compound	space group	functional	net magnetic moment [μB/atom]	measured
tetragonal Cs2HgSnTe4	No. 121	r²SCAN	0.00	-
rhombohedral K2CaPdF6	No. 148	HSE	0.00	-
orthorhombic Mn4SnBi3	No. 25	r²SCAN	1.88	-
orthorhombic Na3Al2Bi3	No. 63	r2SCAN+rVV10	0.00	-
tetragonal NiIn2Te4	No. 87	r²SCAN	0.00	-
monoclinic NaSi2BO6	No. 5	r²SCAN	0.00	-
Ca2Ni3S2	R-3m	r²SCAN	0.00	-
rhombohedral Co7Mn2Se8	No. 160	r²SCAN	0.18	-
orthorhombic MnFe2O2F4	No. 60	r2SCAN+U+rVV10	0.00	-
orthorhombic CsRbK4O3	No. 40	r²SCAN	0.00	-
hexagonal Ti2V3Ga	No. 194	r²SCAN	0.00	-
BeCO3	P213	r²SCAN	0.00	-
ThTe2	P-3m1	r2SCAN+rVV10	0.00	-
monoclinic Cs2Au2BeAs2	No. 12	r²SCAN	0.00	-
TaVTc2	Fm-3m	r²SCAN	0.00	-
NiCrF6	I4/m	r2SCAN+U	0.50	-
hexagonal LaSeI	No. 194	HSEsol	0.00	-
tetragonal YbBi2Te4	No. 141	r²SCAN	0.01	-
rhombohedral yttrium orthoferrite	No. 161	r2SCAN+U	0.00	-
cubic LiMnN	No. 216	GGA-PBE	0.00	-
trigonal PbTiMoO6	No. 143	r²SCAN	0.00	-
rhombohedral HgFeO3	No. 167	r²SCAN	0.80	-
trigonal CoMnS2	No. 164	r2SCAN+rVV10	0.00	-
tetragonal Cs3AuCl2	No. 123	r²SCAN	0.00	-
Pt3Sn7Bi2	P3m1	r²SCAN	0.00	-
monoclinic Hf2I3Br	No. 11	r2SCAN+rVV10	0.00	-
monoclinic CsGeI2Cl	No. 8	HSEsol	0.00	-
monoclinic Sc2GeF8	No. 6	r2SCAN+rVV10	0.00	-
orthorhombic Ag5SbTe4	No. 36	r2SCAN+rVV10	0.00	-
orthorhombic nickel monoboride	No. 63	r²SCAN	0.00	-
double perovskite Mn2FeReO6	-	r²SCAN	0.30	saturation moment per atom = 0.5 μB (magnetisation)
CaIn2Ge2	I4/mmm	r²SCAN	0.00	-